DFT results

formula; symmetry; system; measured; theory; remark; result
LaNi7O12; Im-3; in the LuNi7O12 lattice; -; r2SCAN; -; net spin moment 0.35 Bohr magnetons per atom
CaTe; Pm-3m; at 1.5 GPa; CaTe (Fm-3m) at ambient pressure: optical gap 4.1 eV; r²SCAN50; -; calculated band-gap energy 2.41 eV
LiHg2GaTe4; I-4; -; -; PBEsol+D3(BJ); doubtful: it includes the strain energy of another functional's geometry; ΔEf -0.30 eV/atom
RhCuPt3; I4mm; -; -; HSE06; -; calculated band-gap energy 0.00 eV